{"compound": "defect chalcopyrite CdIn2Se4", "space_group": "I-4", "method": "a thermal average over PBEsol's bands (fitted to HSE06's, with spin-orbit coupling)", "HSE06 hole conductivity mass m*_cond [m0]": 0.773}
{"compound": "Sc2GeTe4", "space_group": "#122", "system": "(110) surface", "method": "r²SCAN+rVV10", "remark": "perhaps lowered by a distortion", "surface energy per unit area [J/m²]": 0.45}
{"compound": "CdAuO2", "space_group": "#2", "method": "HSEsol", "εs": 10.2}
{"compound": "Pd6HgTe2", "space_group": "#107", "method": "r²SCAN", "coherence length ξ of the defect-free superconductor calculated with the r2SCAN functional [nm]": 1025, "clean-limit London penetration depth (r2SCAN) [nm]": 76, "r2SCAN product λ⟨ω²⟩ of EPC constant and mean square phonon frequency [meV²]": 53, "r2SCAN logarithmically averaged phonon energy ħω_log [meV]": 9.2}
{"compound": "LiV(HPO4)(PO4)", "space_group": "#7", "method": "Boltzmann equation in r²SCAN+U", "coherence fraction κC/κL at 300 K (r2SCAN+U, BTE) [%]": 14.00, "r2SCAN+U Boltzmann-transport phonon thermal conductivity anisotropy factor (highest/lowest direction) at T = 300 K": 1.45, "mean relative phonon linewidth at 300 K (BTE, r2SCAN+U) [%]": 2.40}
{"compound": "ordered InTe0.75S0.25", "space_group": "#186", "method": "r²SCAN+rVV10", "net spin moment [μB per atom]": 0.00}
{"compound": "Sc4Zr3O12", "space_group": "P-1", "method": "r²SCAN", "modulus of rigidity [GPa]": 79, "Young's modulus (Y) [GPa]": 209}
{"compound": "CaLaZn10", "space_group": "#191", "method": "r²SCAN", "V/N [Å³/atom]": 17.5}
{"compound": "Mn7(PO4)6", "space_group": "#2", "method": "Boltzmann equation in r²SCAN+U", "remark": "without scattering by spins", "κ_lat anisotropy (most conductive over least conductive direction) at T = 300 K calculated with r2SCAN+U": 1.99, "smallest principal value of the r2SCAN+U lattice thermal conductivity tensor at 300 K [W/m-K]": 0.86, "r2SCAN+U BTE lattice thermal conductivity κ_lat at 300 K, averaged over x, y and z [W/m-K]": 1.31}
{"compound": "BaSb2O6", "space_group": "P-31m", "method": "r²SCAN", "max. principal κL (300 K, BTE, r2SCAN) [W/m-K]": 10.64}
{"compound": "NiIr3", "space_group": "I4/mmm", "system": "(112) surface", "method": "r²SCAN", "E_vac − EF [eV]": 5.34}
{"compound": "strontium zinc oxide", "space_group": "#62", "method": "HSE06", "HSE06 Fermi surface complexity factor for electrons": 1, "me* (HSE06, lightest direction) [m0]": 0.32, "HSE06 electron effective mass along the heaviest direction [m0]": 0.39, "min[E_CB2(k) − E_CB1(k)] for k near the CBM (HSE06) [eV]": 1.37, "assured Nv*K* for electrons (HSE06)": 1, "assured electron density-of-states effective mass (HSE06) [m0]": 0.35}
{"compound": "chalcopyrite ZnGeSb2", "system": "wavelength: 633, thickness: 10", "method": "PBEsol", "R(633 nm) [%]": 41, "localised surface plasmon Q factor (−ε1/ε2) for 633 nm light": 0.00, "CIELAB L*": 72, "a* (CIE 1976 L*a*b*)": -1, "CIE 1976 colour parameter b*": -3, "C* (CIE L*C*h)": 3}
{"compound": "V2O3F3", "space_group": "#1", "method": "r²SCAN", "V/N [Å³/atom]": 12.7}
{"compound": "Y2Ga", "space_group": "#62", "method": "r²SCAN+rVV10", "incompressibility [GPa]": 57}
{"compound": "zircon-type europium orthovanadate", "expt.": "bulk modulus = 119 GPa (powder, high-pressure X-ray diffraction in methanol-ethanol-water)", "method": "r²SCAN", "incompressibility [GPa]": 124}
{"compound": "CdGaAsS", "space_group": "#25", "method": "r²SCAN", "V/N [Å³/atom]": 24.1}
{"compound": "Cu3GeSe4", "space_group": "I-42m", "method": "r²SCAN", "V/N [Å³/atom]": 21.1}
{"compound": "Ca3InN3", "space_group": "P63/m", "method": "a fit to the RPA's screening (on r²SCAN's bands)", "range-separation parameter of the model dielectric function [Å⁻¹]": 1.28}
{"compound": "Sc4In2O9", "space_group": "#165", "method": "a fit to the RPA's screening (on r²SCAN's bands)", "range-separation parameter of the model dielectric function [Å⁻¹]": 1.43}
{"compound": "GeO2", "space_group": "Pa-3", "expt.": "GeO2 (amorphous, glass): Young's modulus = 43.3 GPa; GeO2 (amorphous, vitreous): shear modulus = 18.1 GPa (298 K)", "method": "r²SCAN+rVV10", "modulus of rigidity [GPa]": 174, "Young's modulus (Y) [GPa]": 435}
{"compound": "Cu2CdSiSe3S", "space_group": "Pmn21", "system": "temperature: 300", "method": "HSE06", "lattice part of the thermal conductivity parallel to c at 300 K (Boltzmann transport theory, HSE06 hybrid DFT) [W/m-K]": 3.24}
{"compound": "Mn2GaPaO6", "space_group": "#146", "method": "r²SCAN, for one domain at 0 K", "unsigned longitudinal piezoelectric modulus d in the c direction [pC/N]": 8.9}
{"compound": "vanadium monoxide", "space_group": "#59", "system": "temperature: 300, mass of: O, mass: 50.9", "method": "Boltzmann equation in the hybrid HSE06, with O's mass set to 50.9", "remark": "without scattering by spins", "average κL at 300 K (HSE06 BTE, one element's mass modified) [W/m-K]": 63.46, "lattice thermal conductivity along the most conductive direction at 300 K from the Boltzmann transport equation (HSE06, atomic mass of one element changed) [W/m-K]": 76.31, "lowest directional κL at 300 K from the HSE06 phonon Boltzmann transport equation with one element's mass modified [W/m-K]": 54.71, "lattice thermal conductivity anisotropy ratio κ_max/κ_min at 300 K (BTE, HSE06, one element's mass changed)": 1.39, "average isotopically pure lattice thermal conductivity at 300 K (BTE, HSE06, atomic mass of one element changed) [W/m-K]": 63.91, "κL along a at 300 K (HSE06 BTE, one element's mass changed) [W/m-K]": 76.31}